Computed values

| Compound | Space group | System | Functional | Remark | Result | observed |
|---|---|---|---|---|---|---|
| zinc-blende ZnSe | - | - | PET-OMat-S (machine-learned potential) | doubtful: it includes the strain energy of another functional's geometry | formation energy -0.70 eV per atom | formation enthalpy -164 kJ/mol (experimental value from handbooks) |
| Y₂AuP₃ | P6̄m2 | - | PET-OMAD-S (machine-learned potential) | - | volume 20.6 Å³ per atom | - |
| ordered AlSe₀.₅S₀.₅ | P6̄m2 | - | r²SCAN+rVV10 | - | electron effective mass 0.50 electron masses | - |
| ordered KBr₀.₇₅Cl₀.₂₅ | Im3̄m | - | LDA | doubtful: it includes the strain energy of another functional's geometry | formation energy -1.98 eV per atom | - |
| CuInW₂O₈ | P2 | - | PBEsol | - | formation energy -1.86 eV per atom | - |
| ordered In₀.₂₅Ga₀.₃₇₅Al₀.₃₇₅N | Pm | Pm site ordering, fraction of unlike pairs = 53% | PET-OMat-S (machine-learned potential) | - | formation energy -0.66 eV per atom | - |
| LiSrLaHf₃O₉ | P3m1 | - | PBE | - | volume 14.2 Å³ per atom | - |
| W4SSe7 | P3m1 | - | HSE06@PBE | - | calculated band gap 1.15 eV | - |
| marcasite-type FeP2 | Pnnm | +4.5% biaxial strain in the (001) plane | LDA | doubtful: the gap is so narrow that the bands may be crossed or inverted | calculated band gap 0.14 eV | unstrained FeP2 (C18, Pnnm): band gap 0.4 eV |
| Cd₃SSeTe | Cm | - | PET-OMAD-S (machine-learned potential) | - | bulk modulus 49 GPa | - |
| CuGaO₂ | P3m1 | - | LDA | doubtful: it includes the strain energy of another functional's geometry | formation energy -1.21 eV per atom | - |
| rock-salt HfN | - | in the HfC lattice | MACE-MPA-0 (machine-learned potential) | without LO-TO splitting | highest zone-center phonon 340 cm⁻¹ | - |
| wurtzite AlN | - | -2.4% equibiaxial strain in (101̄0) | r²SCAN+D3(BJ) | without LO-TO splitting | highest zone-center phonon 776 cm⁻¹ | AlN (F-43m): highest zone-centre phonon 646 cm⁻¹ (film, infrared spectroscopic ellipsometry) |
| Ti₄Co₅Ni | P4/mmm | - | PBE | - | formation energy -0.31 eV per atom | - |
| famatinite Cu₃SbS₄ | I4̄2m | -1.5% equibiaxial strain in (100) | PBEsol | - | density of states within about 0.2 eV of the Fermi level 0.237 states/eV per atom; energy relative to the unstrained cell 2.286 meV/atom; mean in-plane stress, positive in tension -1.223 GPa | - |
| rhombohedral K₂Sn₂O₃ | R3̄m | - | LDA | - | electron effective mass 0.21 electron masses | - |